DFT results

Compound  Symmetry  experimental value  Method  Remark  Result
CdI2-type zirconium diselenide  -  -  RPBE  it relaxed far from the starting structure  highest phonon at Γ with LO-TO splitting 245 cm⁻¹
Pb3Bi2S6  Cmcm  -  r2SCAN  -  isotropic shear modulus 18.7 GPa; isotropic Young's modulus 49.5 GPa; isotropic Poisson's ratio 0.326; elastic constant C11 90.3 GPa; elastic constant C12 34.1 GPa; elastic constant C13 25.9 GPa
CuFeS2  I-42d  ordered moment 3.85 μB (for Fe)  rev-vdW-DF2  -  spin moment of Fe 2.85 μB
chalcopyrite cadmium germanium phosphide  I-42d, tetragonal  band gap 1.8 eV  rVV10  -  computed least direct gap 0.39 eV
vulcanite copper monotelluride  -  volume 21.37 Å³/atom (diffraction)  HSEsol  -  volume 22 Å³ per atom
potassium magnesium carbonate  R-3m, rhombohedral  bulk modulus 57 GPa (single crystal, synchrotron single-crystal XRD in a diamond-anvil cell)  HSEsol, Reuss's bound, as under hydrostatic pressure  -  bulk modulus 53 GPa
LaCu2  P6/mmm, hexagonal  -  BEEF-vdW, with its ensemble's spread  -  formation energy -0.3 eV per atom
chalcopyrite cadmium tin arsenide  I-42d, tetragonal  formation enthalpy -60.7 kJ/mol, or -0.157 eV/atom  rev-vdW-DF2  -  formation energy -0.1 eV per atom
tetragonal barium molybdate  -  -  HSEsol  -  elastic constant C33 88.9 GPa; elastic constant C44 29.5 GPa; elastic constant C66 36.5 GPa
trigonal strontium digermanide  -  a = 4.104, c = 5.165 Å (experimental value quoted from Evers et al.)  vdW-DF3-opt2  -  lattice constant a 4.138 Å; lattice constant c 5.096 Å
BaV2O5(SeO3)  Pnma, orthorhombic  band gap 2.13 eV (powder, UV-vis diffuse reflectance)  B3LYP  -  computed band gap 3.6 eV
Ti2AlN  P6_3/mmc, hexagonal  longitudinal speed of sound 8.7 km/s (polycrystal, ultrasonic pulse echo), transverse speed of sound 5100 m/s (211 MAX phase), Debye temperature 761 K (211 MAX phase, calorimetric)  OFR2  -  longitudinal speed of sound 8.78 km/s; transverse speed of sound 5.39 km/s; Debye temperature 755 K
NbPt3  P21/m  -  rev-vdW-DF2  -  formation energy -0.7 eV per atom
carobbiite (potassium fluoride)  -  longitudinal speed of sound 4.641 km/s (298 K), transverse speed of sound 2.587 km/s (298 K), Debye temperature 335 K  revTPSS  -  longitudinal speed of sound 4.54 km/s; transverse speed of sound 2.60 km/s; Debye temperature 317 K
HoMnO3  P63cm  -  vdW-DF3-opt2  -  bulk modulus 166 GPa
Ru3Sn7  Im-3m  a = 9.351 Å (Ir3Sn7 type (D8f))  r2SCAN  -  lattice constant a 9.397 Å